Calculations on Fe5Ga3Al2 in C2/m with DFT (PBE) yield a volume per atom of 13 Å³ per atom. In the lab, unstrained GeTe (Fm-3m) shows a volume of 27.27 Å³/atom (diffraction). Calculations on rhombohedral GeTe (-1.2% uniaxial strain along [0001]) with RPBE yield a volume per atom of 29 Å³ per atom. Experimentally, C (Fd-3m) at ambient pressure has a volume of 5.67 Å³/atom (303 K, diffraction). With GFN1-xTB (tight binding), we obtain for C in Fd-3m (at 6 GPa) a volume per atom of 6 Å³ per atom. When HfCo (Pm-3m) is measured, the volume is 15.84 Å³/atom (diffraction). Calculations on CsCl-type HfCo with DFT (PBEsol) (remark: not the ground state) yield a volume per atom of 15 Å³ per atom. Calculations on SiPCl in P1 (+0.8% uniaxial strain along [001]) with r2SCAN+D3(BJ) yield a volume per atom of 26 Å³ per atom. With MACE-MPA-0 (machine-learned potential), we obtain for La2Ag3Cu3Al4 in Amm2 a volume per atom of 19 Å³ per atom. With PET-OMat-S (machine-learned potential), we obtain for MnPt5Ni6 in P4/mmm a volume per atom of 13 Å³ per atom. With DFT-LDA, we obtain for Cd2SSe in P3m1 a volume per atom of 26 Å³ per atom. With GFN1-xTB (tight binding), we obtain for Sn8Ge7C in F-43m a volume per atom of 26 Å³ per atom. With DFT (PBE), we obtain for Ca2SbPO6 in Fm-3m a volume per atom of 12 Å³ per atom. Calculations on ScAgBr4 in P2/m with PET-MAD-S 1.6+D3(BJ) (machine-learned potential) yield a volume per atom of 28 Å³ per atom. Calculations on In4GaP5 in Imm2 (-1.5% uniaxial strain along [001]) with DFT (PBEsol) yield a volume per atom of 24 Å³ per atom.